Computed values

PBE+D3(BJ) gives Ag7In3 (No. 156) ((0001) plane strained biaxially by -2.25%, remaining dimensions unchanged) an average DOS within approximately ±0.2 eV of the Fermi level of 0.321 states/eV per atom and a direction-averaged in-plane stress σ_ip (positive for tension) of -4.965 GPa.

DFT (LDA) predicts that Co3S4 (No. 227) has a V/N of 13.5 Å³/atom. As measured, Co3S4 (Fd-3m) has a volume of 14.91 Å³/atom (diffraction).

PET-OMat-S (machine-learned potential) gives Cu2OSe (No. 5) an incompressibility of 89 GPa.

rev-vdW-DF2 predicts that BiGeSbTe4 (No. 160) has a V/N of 31.9 Å³/atom.

DFT-PBE gives LaMn2Si2 (No. 139) a magnetic moment per atom of 0.72 μB per atom. Experiment gives it a saturation moment per atom of 0.616 μB (ThCr2Si2 type, powder, 4.2 K, at 20 kOe, Faraday method).

EAM (force field) predicts that Fe2Ni8PdPt (No. 6) (-4.5% uniaxial strain parallel to [001]) has a V/N of 11.4 Å³/atom.

rev-vdW-DF2 predicts that Ge2InSb3Se8 (C222) (remark: doubtful: it includes the strain energy of another functional's geometry) has a formation energy of -0.19 eV/atom.

DFT (LDA) gives HfSnTiN3 (P3m1) a V/N of 12.7 Å³/atom.